Formula	Symmetry	Case	experiment	Method	Volume [Å3/atom]
BeMg₃S₂Se₂	R3m, rhombohedral	-	-	PET-OMAD-S (machine-learned potential)	22.0
Ga₂Ge₂La	P3̄m1, trigonal	-	-	DFT-LDA	21.7
BeHgTe₃Zn	Imm2, orthorhombic	-	-	DFT (r2SCAN)	28.6
Sr2BiCl	R-3m	-	-	AM05	34.7
GaO₆Sr₂Ta	C2/m, monoclinic	-	GaO6Sr2Ta (I4/m): volume = 12.27 Å³/atom (298 K, diffraction)	DFT (PBEsol)	12.2
AlAu₄Ca₂GaMg₂	C222, orthorhombic	-1.5% equibiaxial strain in (010)	-	PET-OMat-S (machine-learned potential)	21.5
GaI₄Li₃	I4/mmm, tetragonal	-	-	PET-OMat-S (machine-learned potential)	30.2
Al₆As₅Sb	P4̄m2, tetragonal	at 2 GPa	-	DFT (PBEsol)	23.3
Li₂NaSb	R3m, rhombohedral	-	-	DFT (r2SCAN)	25.0
BaNi₂P₂	I4/mmm, tetragonal	at 4.5 GPa	-	CHGNet 0.3.0 (machine-learned potential)	17.4
AlLuMgY	F4̄3m, cubic	-	-	DFT-LDA	22.4
AuNiRh₄	P4/mmm, tetragonal	-	-	GAM	14.5
AgPt₂SnSr	I4̄m2, tetragonal	-	-	PET-MAD-S 1.6 (machine-learned potential)	22.3
AgBiBr₆Li₂	R3, rhombohedral	-	-	DFT-LDA	25.2
SSeTe₂Zr₂	P3m1, trigonal	-1% equibiaxial strain in (0001)	-	r2SCAN+rVV10	27.3
CoNZn₃	P4/mmm, tetragonal	uniaxially strained by +2% along [001]	-	DFT (PBEsol)	12.3
1T-S₂V	-	-	-	HSE06+D3(BJ)	16.5
Al₂TaTi	Cmmm, orthorhombic	-	-	DFT-LDA	15.6
VGe2	I4/mmm	-	-	DFT-LDA	13.9
Ba₂F₆Zn	P3̄m1, trigonal	-	-	DFT (PBEsol)	14.2
Hg₂MgSe₄Zn	R3m, rhombohedral	uniaxially strained by +2.4% along [0001]	-	DFT (r2SCAN)	27.2
RaCaSe2	R-3m	-	-	vdW-DF-cx	31.7
BaGa₂Se₄	Cccm, orthorhombic	-	-	DFT-LDA	27.2
TaRuAl	Imma	-	-	DFT (PBEsol)	15.0